DFT results

When rhombohedral ordered AlP0.6As0.4 (R3m, no. 160) (biaxially strained by +4.5% in the (0001) plane, cell otherwise fixed) is calculated with PBE+D3(BJ), the CBM effective mass is 0.36 m₀.
We ran r²SCAN on B1 terbium arsenide (-0.5% axial strain in the [110] direction) (remark: doubtful: the cell isn't fully relaxed) and found that its average DOS within approximately ±0.2 eV of the Fermi level is 0.061 states/eV per atom, its spin polarization near EF is 60.58 %, its maximum atom-resolved spin moment is 5.829 μ_B, its E(ε) − E(0) is 1.497 meV per atom and its uniaxial normal stress (compression negative) is -1.458 GPa. When unstrained TbAs (Fm-3m) is measured, the ordered moment is 7.7 μB (powder, for Tb, neutron diffraction).
When tetragonal ordered In0.5Al0.5Sb (P-4m2, no. 115) (+0.8% axial strain in the [001] direction) is calculated with PBE+D4, the frequency of the lowest Γ-point optical mode (negative values denote imaginary frequencies) is 44.59 cm^-1.
We ran HSE03 on cubic ruthenium disulfide (RuS2) (Pa-3, no. 205) (cell parameters taken from RuSe2) and found that its calculated band gap is 1.4 eV. In experiments on unstrained RuS2 (laurite, Pa-3), the band gap is 1.4 eV (approximate value).
When monoclinic MoSSe (Cm, no. 8) (under biaxial strain of +0.5% in the (100) plane) is calculated with PBE+D3(BJ), the first-shell S bond distance (max.) is 2.416 Å and the strain component in the direction normal to (100) is -0.190 %.
When emplectite CuBiS2 is calculated with optB88-vdW (remark: doubtful: it includes the strain energy of another functional's geometry), the ΔHf is -0.4 eV/atom. In the lab, it shows a formation enthalpy of -138.2 kJ/mol (298 K, EMF).
When RhAuBi4 (I422) is calculated with PBE, the V/N is 26 Å3/atom.
We ran PET-MAD-S 1.6 (machine-learned potential) on monoclinic InGa2Al3As6 (indium gallium aluminum arsenide) (Cm, no. 8) and found that its V/N is 24 Å3/atom.
When orthorhombic tin selenide (Pnma, no. 62) is calculated with PBE, the CBM effective mass is 0.15 m₀.
We ran MACE-MPA-0 (machine-learned potential) on cubic BaSrHf2O6 (barium strontium hafnium oxide) (Fm-3m, no. 225) and found that its VRH shear modulus G is 98.66 GPa, its Hill Young's modulus EH is 246.1 GPa, its C11 is 316.9 GPa, its C12 is 84.76 GPa, its C44 is 88.50 GPa and its Poisson's ratio (Voigt–Reuss–Hill average) is 0.247.
We ran PBE on orthorhombic SrCu2O3 (strontium copper oxide) (Cmmm, no. 65) (under biaxial strain of -2% in the (001) plane) (remark: doubtful) and found that its avg. in-plane stress (+ = tension) is -8.407 GPa.
When tetragonal BaSrOSe (P4/mmm, no. 123) is calculated with LDA (remark: doubtful), the CBM effective mass is 0.36 m₀.
When calcite-type gallium borate (under biaxial strain of +2% in the (10-10) plane) is calculated with LDA, the CBM effective mass is 0.58 m₀.
We ran PBE on monoclinic CoPtGeSi (Pm, no. 6) and found that its ΔHf is -0.4 eV/atom.
We ran PET-OMat-S (machine-learned potential) on Fe3NiB2 (Cmcm) (-1% biaxial strain in the (001) plane) and found that its E(ε) − E(0) is 2.200 meV per atom and its avg. in-plane stress (+ = tension) is -3.937 GPa.
We ran PET-OMat-S (machine-learned potential) on tetragonal CoPdSi2 (cobalt palladium silicide) (P4mm, no. 99) and found that its V/N is 13 Å3/atom.
We ran PBEsol+U on monoclinic La2NiSnO6 (lanthanum nickel tin oxide) (P21/c, no. 14) (ferromagnetic (001) sheets with alternating magnetization) and found that its magnetic moment is 0.0 Bohr magnetons per atom.
When w-boron nitride (P63mc, no. 186) (under biaxial strain of -1.5% in the (0001) plane) is calculated with GFN1-xTB (tight binding) (remark: without LO-TO splitting), the highest-frequency Γ mode without LO–TO splitting is 1068 cm^-1. Measurements on unstrained BN (hexagonal, AA' stacking, P63/mmc) find a highest zone-centre phonon of 1366 cm⁻¹ (Raman spectroscopy).
We ran r²SCAN on κ-Co3AlC (Pm-3m, no. 221) (remark: doubtful: the average over energy may be far from the value at the Fermi level itself, and can even change the other way) and found that its average DOS within approximately ±0.2 eV of the Fermi level is 0.523 states/eV per atom.
When rhombohedral CdZn3S3Se (R3m, no. 160) is calculated with SevenNet-0 (machine-learned potential), the C44 is 20.58 GPa, the Poisson's ratio (Voigt–Reuss–Hill average) is 0.334, the longitudinal acoustic velocity (polycrystalline average) is 4.575 km s⁻¹, the polycrystalline transverse sound velocity is 2.283 km s⁻¹ and the θD from the mean sound velocity is 270.3 K.
We ran PBEsol on Ti3InO6 (R3) and found that its cell length a is 5.204 Å, its c-axis lattice parameter is 14.04 Å, its density is 5.361 g/cm^3 and its average nearest-neighbour interatomic distance is 2.001 Å.
We ran PBE0@PBE on orthorhombic ordered SnS0.5Se0.5 (Amm2, no. 38) (remark: doubtful) and found that its calculated lowest direct bandgap is 1.822 eV.
We ran PBE0 on Ge5Si3 (P3m1) (-0.8% uniaxial strain along [1-100]) (remark: doubtful: the step to a band edge, which was taken from another method's bands, may not hold here) and found that its calculated band gap is 1.5 eV.
We ran PBE on a nanosheet of Sn3Se5S (+2% in-plane biaxial strain) and found that its CBM effective mass is 0.35 m₀.
We ran PBE+D3(BJ) on wurtzite ZnO (P63mc) (+0.75% biaxial strain in the (0001) plane) and found that its V/N is 12 Å3/atom. Experimentally, unstrained ZnO (P63mc) has a volume of 11.90 Å³/atom (293 K, diffraction).
When rhombohedral intermetallic ZrAg (R-3m, no. 166) is calculated with LDA, the V/N is 19 Å3/atom. As measured, ZrAg (P4/nmm) has a volume of 19.85 Å³/atom (diffraction).
We ran GW (G0W0@PBE) on Al2SeS (P-6m2) (-1.5% biaxial strain in the (0001) plane) and found that its calculated lowest direct bandgap is 3.268 eV.
When Mo2RuCuAl8 (Pmm2) (+1% biaxial strain in the (001) plane) is calculated with r²SCAN, the first-shell Ru bond distance (max.) is 2.809 Å and the strain component in the direction normal to (001) is -0.406 %.
We ran PBEsol on a nanosheet of Hf2TeSeS2 (+1% in-plane biaxial strain) and found that its CBM effective mass is 0.37 m₀.
We ran LDA on orthorhombic Hf2ZrNbO8 (hafnium zirconium niobium oxide) (Pmm2, no. 25) and found that its cell length a is 3.526 Å, its b lattice parameter is 3.527 Å, its c-axis lattice parameter is 10.07 Å, its density is 8.868 g/cm^3, its average nearest-neighbour interatomic distance is 2.045 Å and its minimum first-shell distance around Hf is 2.051 Å.
When monoclinic ordered Ge0.375Si0.625 (Cm, no. 8) is calculated with GW (G0W0@PBE), the calculated lowest direct bandgap is 1.377 eV.
When wurtzite AlSb (P63mc) is calculated with PBE, the K0 is 50 GPa. When AlSb (F-43m) is measured, the bulk modulus is 59.3 GPa (single crystal, 300 K).